First-principles data

We ran hybrid DFT (HSE06) on CaMgAl₄O₈ (calcium magnesium aluminum oxide) (P2₁/m) and found that its cell volume per atom is 9 Å³/atom.
In experiments on SnTe (Fm-3m), the volume is 31.11 Å³/atom (diffraction). When SnTe (Ama2) is calculated with r²SCAN+rVV10, the cell volume per atom is 32 Å³/atom.
When CsSc3O5 (Pnma) is calculated with DFT (r2SCAN), the cell volume per atom is 14 Å³/atom.
We ran r²SCAN+rVV10 on LaAlS₃ (lanthanum aluminum sulfide) (C2/c) and found that its cell volume per atom is 25 Å³/atom.
We ran DFT (r2SCAN) on Cd₄Ta₃SbO₁₄ (Pmma) and found that its cell volume per atom is 13 Å³/atom.
When intermetallic SrSc₄Ru₄ (P4/nmm) is calculated with DFT (r2SCAN), the cell volume per atom is 20 Å³/atom.
When Ca₁₂Y₁₈ZnGe₁₈ (calcium yttrium zinc germanide) (R3̄m) is calculated with DFT (r2SCAN), the cell volume per atom is 26 Å³/atom.
Experiment gives CuInTe2 (I-42d) a volume of 29.33 Å³/atom (diffraction). We ran DFT (r2SCAN) on CuInTe2 (I-42d) and found that its cell volume per atom is 30 Å³/atom.